triclinic nickel metavanadate / r2SCAN+U / bulk modulus 108 GPa
r-TiAl2 / r2SCAN / bulk modulus 118 GPa
Re3Ir [P63/mmc] / r2SCAN / bulk modulus 386 GPa
α-PbO2-type germanium dioxide / PBEsol / bulk modulus 240 GPa; vs experiment: bulk modulus = 256 GPa (powder, diamond-anvil X-ray diffraction)
monoclinic RbGaPo2 [C2/c] / r2SCAN / bulk modulus 15 GPa
hexagonal calcium aluminum arsenide CaAl2As2 [P6_3/mmc] / r2SCAN+rVV10 / bulk modulus 66 GPa
triclinic intermetallic Ca48HfAl17 [P-1] / r2SCAN / bulk modulus 28 GPa
monoclinic Ga7As3O18 [P2_1/c] / r2SCAN+rVV10 / bulk modulus 227 GPa
tetragonal intermetallic TaW2Pt [P4/nmm] / r2SCAN / bulk modulus 280 GPa
hexagonal silver niobium sulfide Ag3Nb4S8 [P6_3mc] / r2SCAN / bulk modulus 88 GPa
trigonal Ba2Sc8Mg7Zr16C19 [P-3m1] / r2SCAN / bulk modulus 79 GPa
monoclinic iridium beryllium silicide Ir2BeSi [P2_1] / r2SCAN / bulk modulus 244 GPa
triclinic vanadium oxide V5O9 [P-1] / r2SCAN / bulk modulus 127 GPa
tetragonal K3Al12O4N10 [P-42m] / r2SCAN / bulk modulus 24 GPa
monoclinic niobium selenide Nb2Se [C2/m] / r2SCAN / bulk modulus 126 GPa
rhombohedral Tl2Sc6Sb3Te6 [R-3] / r2SCAN / bulk modulus 36 GPa